Benchmark for half-Heusler TaIrSn

Band gap
- measured: 2.4 eV (optical gap, diffuse reflectance)
- calculated, DFT (LDA): 0.91 eV
- calculated, DFT-r2SCAN: 1.17 eV
- calculated, DFT-HSE06: 1.61 eV
- calculated, DFT-PBE: 0.95 eV
- calculated, MS2: 0.97 eV
- calculated, an optimally tuned hybrid with spin-orbit coupling: 1.31 eV
- calculated, mBJ: 1.11 eV
- calculated, GW (G0W0@PBEsol): 1.27 eV
- calculated, AM05: 0.93 eV
- calculated, AK13: 1.09 eV
- calculated, mTASK: 1.41 eV
- calculated, rSCAN: 1.16 eV
- calculated, DFT-PBEsol: 0.94 eV
- calculated, PBE0: 2.26 eV

Direct gap
- measured: 2.4 eV (smallest direct gap, powder, diffuse reflectance)
- calculated, DFT (LDA): 1.48 eV
- calculated, evGW0@r2SCAN: 2.28 eV
- calculated, rSCAN: 1.84 eV
- calculated, AM05: 1.53 eV
- calculated, DFT-HSE06: 2.34 eV
- calculated, PBE0: 3.00 eV
- calculated, GW (G0W0@PBEsol): 2.13 eV
- calculated, DD-RSH-CAM: 1.96 eV
- calculated, DFT-PBE: 1.54 eV
- calculated, DFT-PBEsol: 1.54 eV
- calculated, DFT-r2SCAN: 1.86 eV
- calculated, mTASK: 2.20 eV
- calculated, B3PW91: 2.73 eV
- calculated, mBJ: 1.72 eV